DFT results

With DFT-HSE06, we obtain for GeVF4 [Pmn21, #31] a computed energy gap of 3.11 eV.
With DFT-HSE06, we obtain for Ba2BiCuS5 [Cmc21, #36] a computed energy gap of 0.49 eV.
With DFT-HSE06, we obtain for Y3GaN2 [P63/mmc] a computed energy gap of 0.00 eV.
With DFT-r2SCAN, we obtain for Na6WO6 [R-3, #148] a computed energy gap of 3.42 eV.
With DFT-HSE06, we obtain for KPbPuCl6 [P42nm, #102] a computed energy gap of 3.52 eV.
With DFT-HSE06, we obtain for RbMnRuAs2 [I-4m2, #119] a computed energy gap of 0.00 eV.
With DFT-HSE06, we obtain for CoFeSbO6 [P-31c, #163] a computed energy gap of 1.94 eV.
With DFT-HSE06, we obtain for AgAs2Br [P3m1] a computed energy gap of 1.05 eV.
With DFT-r2SCAN, we obtain for CaCu4Zn4 [I4/m] a computed energy gap of 0.00 eV.
Calculations on HfNiPb [F-43m, #216] with DFT-HSE06 yield a computed energy gap of 0.29 eV.
With DFT-HSE06, we obtain for LiNbO3 (lithium niobate) [C2/c, #15] a computed energy gap of 5.17 eV. In the lab, LiNbO3 (R3c) shows a band gap of 3.88 eV (UV absorption edge).
Calculations on LiMn3Se2S4 [P-3m1, #164] with DFT-HSE06 yield a computed energy gap of 0.00 eV.
Calculations on Tl3Co2F7 [C2, #5] with DFT-HSE06 yield a computed energy gap of 4.30 eV.
With DFT-HSE06, we obtain for C7H5ONS [P21, #4] a computed energy gap of 4.08 eV.
Calculations on Cs2AgNiCl6 [I4/mmm, #139] with DFT-HSE06 yield a computed energy gap of 0.43 eV.
Calculations on Ra2ZnSb2 [Ibam, #72] with DFT-HSE06 yield a computed energy gap of 1.02 eV.
Calculations on In2Ti3S6 [P-1, #2] with DFT-HSE06 yield a computed energy gap of 0.54 eV.
Calculations on Ba3Cu2O4F2 [I4/mmm] with DFT-HSE06 yield a computed energy gap of 2.33 eV.
With DFT-HSE06, we obtain for BaYGaS4 [P21/m, #11] a computed energy gap of 2.65 eV.
Calculations on ordered Ta0.5Nb0.5WS4 [Pmm2, #25] with r²SCAN+rVV10 yield a computed energy gap of 0.00 eV.
Calculations on SnTa2O6 [C2/m, #12] with DFT-HSE06 yield a computed energy gap of 3.25 eV.
Calculations on LiTlPbCl4 [P21/m, #11] with DFT-HSE06 yield a computed energy gap of 4.49 eV.
With r²SCAN+rVV10, we obtain for Pd2Te3 [R-3c, #167] a computed energy gap of 0.00 eV.
Calculations on Sr2IBrF2 [P4mm] with DFT-HSE06 yield a computed energy gap of 5.74 eV.
Calculations on C8H20Cl3NPd [Immm] with DFT-HSE06 yield a computed energy gap of 3.35 eV.
Calculations on CsP4N7 [Pnma, #62] with DFT-HSE06 yield a computed energy gap of 5.22 eV.
Calculations on KYbMo2O8 [Pbcn] with DFT-HSE06 yield a computed energy gap of 4.39 eV.
With DFT-HSE06, we obtain for MgCd5Cl12 [C2/m] a computed energy gap of 5.14 eV.
Calculations on Ca2Au6Ge [P-3m1, #164] with DFT-HSE06 yield a computed energy gap of 0.00 eV.
Calculations on C18H16N2O [P-1, #2] with r²SCAN+rVV10 yield a computed energy gap of 2.14 eV.
Calculations on Hf2Au6Zn [C2/m, #12] with DFT-r2SCAN yield a computed energy gap of 0.00 eV.
With DFT-HSE06, we obtain for Rb2MgU2Te6 [C2/m] a computed energy gap of 1.89 eV.